Computed values

At the r2SCAN+SOC level, the (010) surface of IrSn4 (space group Ccce) (17.2 Å film) shows a calculated band gap of 0.00 eV. As measured, bulk IrSn4 (I41/acd) has a band gap of 0 eV (a metal, no gap). At the HSEsol level, Ir2Sn3 (space group C2/c) shows a calculated band gap of 0.00 eV. According to HSEsol, MgScNiCu (space group F-43m) has a calculated band gap of 0.00 eV. According to v2-sregTM, BaNi3 (space group R-3m) has a calculated band gap of 0.00 eV. According to evGW0@r2SCAN, Al3GaTe10 (space group Cm) has a calculated band gap of 1.53 eV. According to HSE06, a (11-20)-oriented LaSc2NO2 surface (space group P-3m1) (9.7 Å film) has a calculated band gap of 0.00 eV. At the MGGAC level, a (0 0 1)-oriented Ru5Rh surface (space group C2/m) (8.5 Å film) shows a calculated band gap of 0.00 eV. According to HSE06, the (100) surface of TaNbIn (space group I4mm) (8.7 Å film) has a calculated band gap of 0.00 eV. At the rVV10 level, a (1 0 1)-oriented Ir3Si surface (space group I4/mcm) (10.9 Å film) shows a calculated band gap of 0.00 eV. At the BEEF-vdW level, NiAu2Ga2 (space group P3m1) shows a calculated band gap of 0.00 eV. At the HSE06 level, a (1 0 0)-oriented Nb6PtGa surface (space group I4/mmm) (11.9 Å film) shows a calculated band gap of 0.00 eV. According to HSE06, Zr3NbN4 (space group R-3m) has a calculated band gap of 0.00 eV. According to r2SCAN, a (11-20)-oriented BaSr2Cu surface (space group R-3m) (10.9 Å film) has a calculated band gap of 0.00 eV. At the PBEsol level, a (1 1 0)-oriented CsK2Sb surface (space group Fm-3m) (9.1 Å film) shows a calculated band gap of 0.19 eV. As measured, CsK2Sb (cubic, Fm-3m) has a band gap of 1.0 eV (p-type photocathode). According to PBEsol, a (0001)-oriented YHg3 surface (space group P6_3/mmc) (9.7 Å film) has a calculated band gap of 0.00 eV. Experimentally, bulk YHg3 (P63/mmc) has a band gap of 0 eV (a metal, no gap). At the evGW0@r2SCAN level, Ca2Bi2SbPO8 (space group Cm) shows a calculated band gap of 3.59 eV. At the r2SCAN+rVV10 level, a (1 1 0)-oriented Ca2Nb2O7 surface (space group C2/m) (16.4 Å film) shows a calculated band gap of 4.24 eV. As measured, bulk Ca2Nb2O7 (phase not stated) has a band gap of 4.3 eV (powder). At the HSE06 level, YAgSe2 (space group P-42_1m) shows a calculated band gap of 1.86 eV. According to LDA (VWN), a two-dimensional structure of Tl2O (space group R-3m) (4 layers) has a calculated band gap of 0.74 eV. At the HSE06+D3 level, a sheet of Sb2SeTe2 (space group P-1) (1 layer) shows a calculated band gap of 1.02 eV. Measurements on bulk Sb2SeTe2 (alloy, R-3m) find a band gap of 0.38 eV (4.2 K, infrared transmission). According to GAM, V3Cu2 (space group I4/mmm) has a calculated band gap of 0.00 eV. According to HSE03, a (11-20)-oriented Mn2SnF6 surface (space group P-31m) (5.5 Å film) has a calculated band gap of 4.38 eV. According to PBEsol+D3(BJ), a (0 0 1)-oriented ZrGe3 surface (space group Cmcm) (5.7 Å film) has a calculated band gap of 0.00 eV. At the HSEsol level, Hf2CoSn (space group P2_1/m) shows a calculated band gap of 0.00 eV. According to r2SCAN, a (0001) surface slab of TiGe2 (about 11 Å thick, with Hf for the outermost Ti) has a calculated band gap of 0.00 eV. According to HSE06, Sr4AsP3F4 (space group Cm) has a calculated band gap of 0.00 eV. At the vdW-DF3-opt1 level, a (1 1 0)-oriented Sr2Ta2O7 surface (space group C2/m) (11.2 Å film) shows a calculated band gap of 3.92 eV. Measurements on bulk Sr2Ta2O7 (Cmcm) find a band gap of 4.6 eV (powder). According to LDA, SnGeSe3 (space group P2_1/c) has a calculated band gap of 0.77 eV. At the HSE06 level, Nb2Ni3Al (space group P6_3/mmc) shows a calculated band gap of 0.00 eV. At the HSE06 level, a (10-10)-oriented LiTl2TiCl6 surface (space group P-3m1) (5.9 Å film) shows a calculated band gap of 2.75 eV. At the PBEsol level, a (0 1 0)-oriented In2SnTeO8 surface (space group Cmmm) (3.5 Å film) shows a calculated band gap of 0.95 eV. At the SCAN+rVV10 level, the (100) surface of MgNiP (space group P4/nmm) (9.4 Å film) shows a calculated band gap of 0.00 eV.